DFT results

La4Si2I [R-3m, No. 166]
functional: r2SCAN+rVV10
volume: 34.3 Å³ per atom

Na3BS3 [C2/c, No. 15]
functional: HSE06
calculated least direct gap: 3.72 eV

Ca2Al3Ge [Cm, No. 8], (31-1) slab
functional: r2SCAN
surface energy: 0.71 J/m²

LaBO3 [Pnma]
functional: the study of doping limits (r2SCAN, against HSE06's band edges)
n-type doping limit below the conduction-band bottom: 1.24 eV
p-type doping limit above the valence-band top: 0.99 eV

1T-CoTe2
functional: r2SCAN+rVV10
volume: 22.5 Å³ per atom
observed: CoTe2 (Pnnm): volume 21.60 Å³/atom (diffraction)

Be2SnSiAs4 [I-4, No. 82], As-on-Sn antisite
functional: the study of a defect (r2SCAN, along one configuration coordinate)
width of the defect's emission band at half its height, at 300 K: 0.19 eV
defect's Huang-Rhys factor: 3.1

α-Mg3As2, no spin
functional: r2SCAN
calculated band gap: 1.86 eV
observed: Mg3As2 (cubic, Ia-3): band gap 2.6 eV

sarcopside-type Fe3(PO4)2
functional: HSE06
formation energy: -2.12 eV per atom

ZrIrSn [P-62m, No. 189]
functional: r2SCAN
elongation of the equilibrium shape: 1
flatness of the equilibrium shape: 1.2
share of the equilibrium shape on its main form of face: 61 %
mean surface energy of the equilibrium shape: 1.483 J/m²
formation energy of a 5 nm particle: -0.587 eV per atom
sphericity of the equilibrium shape: 0.94

La2TiPd9 [P4/mmm, No. 123], (001) slab
functional: RPA, on RPBE's structures
adsorption energy of OH in the RPA: -1.49 eV

Sc3PTe3 [P21/m, No. 11], (001) slab
functional: RPBE
adsorption energy of H by RPBE: 0.54 eV
adsorption energy of OH by RPBE: -0.02 eV
adsorption energy of H less that of OH by RPBE: 0.55 eV

TiP-type ZrAs, (10-10) slab
functional: r2SCAN
surface energy: 1.17 J/m²